As measured, unstrained Li13Sn5 (P-3m1) has a volume of 18.20 Å³/atom (diffraction). r²SCAN predicts that trigonal Li$_{13}$Sn$_{5}$ (P-3m1) (+1.6% uniaxial strain parallel to [1-100]) has a V/N of 18.2 Å^3/atom.

In the lab, HfO2 (P21/c) shows a volume of 11.53 Å³/atom (diffraction). r²SCAN predicts that tetragonal hafnia has a V/N of 10.9 Å^3/atom.

SevenNet-0 (machine-learned potential) gives trigonal ordered Ta$_{0.5}$Nb$_{0.5}$N (P-3m1) a G$_{VRH}$ of 65.34 GPa, an aggregate Young's modulus Y (VRH) of 179.6 GPa, a C$_{11}$ of 297.5 GPa, a C$_{12}$ of 163.6 GPa, a C$_{13}$ of 285.4 GPa and a C$_{33}$ of 436.5 GPa.

PBE+D3(BJ) gives orthorhombic Ag$_{3}$Sb (Pmmn) a DOS near E$_{F}$ (about ±0.2 eV) of 0.214 states/eV per atom.

LDA predicts that BaCd2CSe (P3m1) (-1% biaxial strain in the (0001) plane) has an energy relative to the unstrained structure of 1.599 meV atom⁻¹ and an average in-plane stress (tensile positive) of -1.173 GPa.

In experiments on unstrained GaP (F-43m), the hole mass is 0.6 m_e (single value). PBE predicts that rhombohedral gallium(III) phosphide (R-3m) (-0.8% isotropic strain within the (10-10) plane) has a direction-averaged hole mass m$_{h}$ (harmonic mean) of 0.215 m_e, an energy relative to the unstrained structure of 1.538 meV atom⁻¹ and an average in-plane stress (tensile positive) of -1.353 GPa.

PBE gives orthorhombic TaVN$_{2}$ (Pmm2) (-3% axial strain along [100] at fixed cross-section) a lowest q = 0 optical phonon frequency ν$_{opt}$ (minus sign if imaginary) of 237.9 cm⁻¹.

LDA gives monoclinic ordered GeS$_{0.5}$Se$_{0.25}$Te$_{0.25}$ (Pm) (-2% isotropic strain within the (001) plane) (remark: doubtful: this method may have relaxed the cell to another structure than the given one) a V/N of 21.0 Å^3/atom.

PBE gives rhombohedral Mg$_{2}$Cd$_{2}$Zn$_{3}$O$_{7}$ (R3m) an a-axis lattice constant of 3.348 Å, a c lattice constant of 58.68 Å, a D$_{calc}$ of 5.085 g/cc, an average nearest-neighbor distance ⟨d$_{NN}$⟩ of 2.017 Å, a d$_{min}$(Zn–first shell) of 1.969 Å and a longest center-to-vertex distance in the Zn coordination polyhedron of 2.042 Å.

PBE gives MnFeCo6 (P4/mmm) a formation energy of 0.05 eV per atom.

Measurements on BaCdSbF (P4/nmm) find a volume of 25.53 Å³/atom (200 K, diffraction). PBEsol gives tetragonal BaCdSbF (P4/nmm) a V/N of 25.1 Å^3/atom.

Experiment gives unstrained TiN (Fm-3m) a volume of 9.49 Å³/atom (diffraction). MEAM (force field) gives titanium mononitride (-3% uniaxial strain parallel to [001]) a V/N of 9.3 Å^3/atom.

vdW-DF-C09 gives Mo4SeTe7 (Pm) a calculated E$_{gap}$ of 0.66 eV.

Measurements on unstrained HfN (NaCl type, Fm-3m) find a Debye temperature of 291 K (298 K, diffraction, X-ray Debye-Waller factors). MACE-MPA-0 (machine-learned potential) predicts that cubic hafnium mononitride (Fm-3m) (in the unit cell of TiN) has a longitudinal wave velocity of the polycrystalline aggregate of 7.238 km s⁻¹, a transverse acoustic velocity v$_{T}$ in polycrystalline form of 3.680 km s⁻¹ and a Θ$_{D}$ (elastic) of 579.2 K.

In the lab, Fe (Im-3m) shows a volume of 11.78 Å³/atom (298 K, diffraction). rev-vdW-DF2 predicts that α-iron has a V/N of 11.1 Å^3/atom.

PBEsol gives a 2D slab of MoReTe$_{4}$ a WF of 4.41 eV.

Measurements on HgS (P3221) find a band gap of 2.1 eV (cinnabar (alpha), direct). GW (G₀W₀@PBE) predicts that alpha-mercuric sulfide has a calculated E$_{gap}$ of 2.05 eV.

PET-MAD-S 1.6 (machine-learned potential) predicts that InCu3O2 (P2) (-1.2% uniaxial strain along [100]) has a V/N of 15.2 Å^3/atom.

Measurements on CaO (Fm-3m) find a highest zone-centre phonon of 311 cm⁻¹. PBE predicts that quicklime (remark: without LO-TO splitting) has a highest-frequency Γ mode without LO–TO splitting of 272 cm⁻¹.

As measured, Sn (I41/amd) has a volume of 27.05 Å³/atom (diffraction). MACE-MPA-0 (machine-learned potential) gives orthorhombic tin (Imma) (remark: doubtful) a V/N of 28.4 Å^3/atom.

GFN1-xTB (tight binding) predicts that monoclinic ZrPtS$_{2}$Se$_{2}$ (P2/m) (remark: doubtful: it relaxed to a cell whose proportions differ from the given one's by over 8%) has a K$_{0}$ of 44 GPa.

LDA gives trigonal Sn$_{4}$C$_{3}$Ge (P3m1) a V/N of 17.7 Å^3/atom.

PET-OMat-S (machine-learned potential) gives a 2D slab of WSeTe (+1% equibiaxial in-plane strain) an energy relative to the unstrained structure of 2.614 meV atom⁻¹ and a mean normal membrane stress (tension positive) of 1.200 N/m.

PBE+U gives FeKO$_4$Sn (Pnma) a largest local spin magnetic moment μ$_{spin}$ of 4.210 μ_B.

Experiment gives unstrained ZnS (zincblende, F-43m) a hole mass of 0.59 m_e (300 K). revPBE gives zinc-blende ZnS (+1.2% isotropic strain within the (001) plane) a direction-averaged hole mass m$_{h}$ (harmonic mean) of 0.377 m_e.

r²SCAN gives monoclinic ZrAl$_{5}$C$_{6}$ (C2/m) a V/N of 10.3 Å^3/atom.

GFN1-xTB (tight binding) predicts that monoclinic GeSi$_{2}$ (Cm) (+1.5% isotropic strain within the (001) plane) has an energy relative to the unstrained structure of 4.025 meV atom⁻¹ and an average in-plane stress (tensile positive) of 1.866 GPa.

BLYP gives orthorhombic ordered Hf$_{0.25}$Zr$_{0.5}$Ti$_{0.25}$N (F222) a DOS near E$_{F}$ (about ±0.4 eV) of 0.411 states/eV per atom and an energy per atom referenced to the I4/mmm atomic arrangement of -2.916 meV atom⁻¹.

MACE-MPA-0+D3(BJ) (machine-learned potential) gives ScGa2N3 (Imm2) a lowest q = 0 optical phonon frequency ν$_{opt}$ (minus sign if imaginary) of 137.0 cm⁻¹.

GLLB-SC predicts that trigonal selenium (+1% uniaxial strain parallel to [11-20]) has an electron effective mass m* of 0.23 m_e.

WC gives rock-salt zirconium mononitride (+3% uniaxial strain parallel to [111]) a DOS near E$_{F}$ (about ±0.2 eV) of 0.327 states/eV per atom and a mean Fermi velocity ⟨v$_{F}$⟩ of 9.949 10⁵ m/s.

PBE+D3(BJ) predicts that SnGeF8 (C2/m) (+2% uniaxial strain along [010], other dimensions held) has an average nearest-neighbor distance ⟨d$_{NN}$⟩ of 1.865 Å, a d$_{min}$(Sn–first shell) of 1.892 Å and a longest center-to-vertex distance in the Sn coordination polyhedron of 2.086 Å.